Calculated properties

Crystal  Space group  System  expt.  Theory  Remark  Bulk modulus [GPa]
AgNi₂In  P4/mmm  -  -  GGA-PBE  -  129
FePdNiPt  P4/mmm  1 + 1 superlattice  -  EAM (force field)  -  180
In₂PAs  P-4m2  -  -  BLYP  -  44
KLaHfSnO₆  P4/mmm  2 + 2 superlattice  -  MACE-MPA-0+D3(BJ) (machine-learned potential)  -  165
SbNbCS  Imm2  -  -  SevenNet-0 (machine-learned potential)  doubtful: it relaxed to a cell whose proportions differ from the given one's by over 8%  58
Co₂NiPtGe₂Si₂  Pmm2  1 + 1 superlattice  -  PET-OMat-S (machine-learned potential)  doubtful  168
Cd₂ZnSeSTe  Pmm2  1 + 1 superlattice  -  Stillinger-Weber (force field)  -  59
K₂SnGeSb₂  P3m1  1 + 1 superlattice  -  r²SCAN  -  26
CdHgSSe  P222  2 + 2 superlattice  -  Stillinger-Weber (force field)  -  58
TiWCo4Al2  P4/mmm  1 + 1 superlattice  -  PET-OMat-S (machine-learned potential)  -  186
copper gallium oxide  P3m1  -  CuGaO2 (delafossite, R-3m): bulk modulus = 202 GPa (powder)  MACE-MPA-0 (machine-learned potential)  -  39
Co2Ni2Si3Ge  P1  2 + 2 superlattice  -  SevenNet-l3i5 (machine-learned potential)  doubtful: it relaxed to a cell whose proportions differ from the given one's by over 8%  162
Ni₂GeAl  P4/mmm  -  -  MACE-MPA-0 (machine-learned potential)  doubtful: it relaxed to a cell whose proportions differ from the given one's by over 8%  156
ZrTaSi₂  Pmn2₁  -  -  PET-MAD-S 1.6 (machine-learned potential)  -  166
BaSrO₄  Pmmn  2 + 2 superlattice  -  SevenNet-0 (machine-learned potential)  -  68
FeRuCo₂Ni₂  Pm  1 + 1 superlattice  -  MACE-MPA-0 (machine-learned potential)  -  188